Simulation summary

DFT-PBE run on L10 TiGa, under biaxial strain of +2.4% in the (001) plane finished: density of states within about 0.2 eV of the Fermi level = 0.802 states/eV per atom, mean Fermi velocity = 3.943 10⁵ m/s, energy relative to the unstrained cell = 8.306 meV/atom, mean in-plane stress, positive in tension = 3.614 GPa
PET-OMAD-S (machine-learned potential) run on γ-TiH (P4_2/mmc), +3% biaxial strain in (001), no Poisson relaxation finished: lowest optical phonon at the zone centre (negative if imaginary) = 182.7 cm⁻¹
WC run on rhombohedral Li4Fe3NiO8 (R-3m), under biaxial strain of -3.6% in the (0001) plane finished: density of states within about 0.4 eV of the Fermi level = 0.575 states/eV per atom, spin polarisation near the Fermi level = -59.16 %, largest spin moment on one atom = 1.224 μB
HSE06@PBE run on monoclinic ordered Ge0.5Si2.5N4 (Pm) finished: computed band gap = 5.44 eV
DFT-PBEsol run on pyrophanite (MnTiO3), under biaxial strain of -4.5% in the (0001) plane finished: mean electron mass = 1.73 m_e
DFT-PBEsol run on monoclinic GaAlO3 (Cm), under biaxial strain of +2.25% in the (001) plane finished: computed band gap = 2.94 eV; vs observed: GaAlO3 (alloy, R-3c): band gap 6.45 eV (film, XPS energy-loss onset)
MACE-MPA-0+D3(BJ) (machine-learned potential) run on CsBiZr2O6 (P4/mmm) (remark: without LO-TO splitting) finished: top optical phonon = 778 cm-1
DFT-r2SCAN run on Cu5CoSn2 (Pmm2) finished: density of states at the Fermi level = 0.480 states/eV per atom
PBE+U run on cubic MnFCl (F-43m) (remark: not the ground state) finished: largest spin moment on one atom = 4.567 μB
DFT-HSE06 run on matlockite-type SrFCl (P4/nmm) finished: computed band gap = 7.34 eV
DFT-r2SCAN run on γ-Fe (remark: doubtful) finished: net moment = 2.67 μB/atom; vs observed: Fe (fcc, Fm-3m): saturation moment per atom 2.5 μB (film, metastable fcc, epitaxial, high-spin, lattice constant 3.65 A)
DFT-PBEsol run on orthorhombic ordered Ti0.75Zr0.25Si (Pmmm), under biaxial strain of +0.8% in the (010) plane finished: longest distance from Si to its first shell of neighbours = 2.903 Å, strain normal to the (010) plane = -1.085 %